According to B1WC, Ba2RuInO6 (Fm-3m, no. 225) (+1.5% biaxial strain parallel to (111)) (remark: not the ground state) has a maximum local spin moment of 2.030 Bohr magnetons.
At the r²SCAN level, Cs2SrFeO6 (Fm-3m, no. 225) (remark: not the ground state) shows a maximum local spin moment of 2.581 Bohr magnetons.
At the rVV10 level, CrSiTe3 (chromium silicon telluride) (R-3, no. 148) shows a maximum local spin moment of 3.117 Bohr magnetons. Measurements on it find an ordered moment of 2.86 μB (layered rhombohedral, single crystal, for Cr, 2 K, dc magnetization).
According to HISS, CoO2 (cobalt dioxide) (R-3m, no. 166) has a maximum local spin moment of 1.106 Bohr magnetons.
At the r²SCAN+rVV10 level, VCuNi (P-6m2, no. 187) (cell parameters taken from VPtNi) (remark: doubtful) shows a maximum local spin moment of 0.192 Bohr magnetons.
According to HSE, Cd4MnSeTe4 (R3m, no. 160) (remark: not the ground state) has a maximum local spin moment of 4.674 Bohr magnetons.
At the vdW-DF level, ZrNb2ReS8 (P3m1, no. 156) (remark: doubtful: a missing or small moment may come from starting with too little spin, or none) shows a maximum local spin moment of 0.002 Bohr magnetons.
At the HISS level, AgCu2AlO4 (I-42m, no. 121) shows a maximum local spin moment of 0.794 Bohr magnetons.